First-principles data

| formula | space group | case | method | remark | result |
|---|---|---|---|---|---|
| BiAlO3 | No. 54 | - | hybrid DFT (HSE06) | - | V/N 13.4 A^3/atom |
| ordered Hf0.5Zr0.5N | No. 123 | (110) slab | DFT (r2SCAN) | - | E_vac − EF 2.10 eV |
| InGa2N3 | No. 36 | (310) slab | band alignment in G0W0 (on r2SCAN's bands) | about 0.4 eV more on a face of like energy | quasiparticle ionisation energy (IE) from G_0W_0 6.65 eV; G0W0 electron affinity 4.33 eV; G0W0 driving force for oxygen evolution at pH 7 1.39 eV |
| Sr2Pd3As3 | No. 71 | (112) slab | DFT (r2SCAN) | - | surface formation energy 0.84 J m⁻² |
| Na2CdS2 | No. 156 | (11-22) slab | r2SCAN+rVV10 | - | surface formation energy 0.50 J m⁻² |
| Pm3Si5 | No. 43 | - | DFT (r2SCAN) | with most of the surface rearranged | elongation of the equilibrium crystal habit 1.01; flatness of the Wulff construction 1.14; area fraction of the dominant facet family in the Wulff shape 42 %; surface energy weighted by Wulff facet area fractions 1.01 J m⁻²; E_form (5 nm NP) -0.565 eV per atom; sphericity (Wulff construction) 0.94 |
| Ba17CdCr12S36 | No. 1 | - | DFT (r2SCAN) | - | ΔEf -1.73 eV per atom |
| Cs2Mn2Cl7 | No. 65 | - | r2SCAN+U+rVV10 | - | mass density 3.13 g/cc; signed distance to the hull of all other phases (positive above) 103 meV per atom; density of states at the Fermi energy 0.07 per eV per atom |
| Ti2SnO6 | No. 162 | boron atom occupying a titanium lattice site | the study of a defect (r2SCAN, against HSE06's band edges) | - | mid-gap defect formation energy in the most favourable chemical-potential limit 1.40 eV |
| ordered In0.5Al0.5O | No. 166 | - | DFT (r2SCAN) | - | mass density 6.17 g/cc; signed distance to the hull of all other phases (positive above) 66 meV per atom; E_coh per atom 5.30 eV per atom; density of states at the Fermi energy 0.00 per eV per atom |
| Pd2Sn | Pnma | (210) surface | DFT (r2SCAN) | - | surface formation energy 1.10 J m⁻² |
| Ba16O15S | No. 229 | - | DFT (PBEsol) | - | bulk modulus B0 74 GPa |
| Mg4ZnSe5 | Cmc21 | - | DFT (r2SCAN) | - | magnetic moment 0.00 Bohr magnetons per atom |
| Pb15CrTe16 | No. 229 | - | HSEsol | - | site magnetic moment (max.) 3.97 μB; saturation magnetization 0.04 T |
| HgIn2Te | No. 166 | - | r2SCAN+rVV10 | - | magnetic moment 0.00 Bohr magnetons per atom |
| Mg2Mn3O8 | No. 12 | - | DFT (r2SCAN) | - | E_f(V_O) at the surface 3.49 eV |
| Rb2InGe4As7 | No. 8 | - | hybrid DFT (HSE06) | - | theoretical energy gap 0.09 eV |
| BaMgF4 | Cmc21 | - | a hybrid's calculation of manganese's light (HSE06 ΔSCF on r2SCAN+U's structure, scaled to measurement) | - | luminescence energy of divalent manganese 2.114 eV |
| Zr3SiO8 | No. 121 | chlorine interstitial defect | DFT (r2SCAN) | - | net cell magnetic moment change ΔM for one added Cl atom 1 μB |
| BaHf(BO3)2 | No. 148 | - | DFT (r2SCAN) | - | shear modulus 43 GPa; Young's modulus of elasticity 113 GPa |
| SrRh2B2 | No. 70 | oxygen interstitial defect | DFT (r2SCAN) | - | Eb of one added O atom 2.39 eV; relaxation volume of one O interstitial 8.9 Å³; net cell magnetic moment change ΔM for one added O atom 0.00 μB |
| scheelite-type zirconium orthogermanate | - | (001) slab | the study of adsorption in HSE06+D4 (starting from r2SCAN's structures) | - | CO adsorption energy (HSE06+D4) -0.72 eV |
| K2AgP | Cmcm | - | DFT (r2SCAN) | - | donor level depth EC − ED (hydrogenic model) 74.7 meV; orbit radius of a donor electron in the hydrogenic model 9.4 Å; static dielectric constant for point-charge screening 10.4 |
| TiVGaC | No. 186 | - | DFT (r2SCAN) | - | ΔEf -0.72 eV per atom |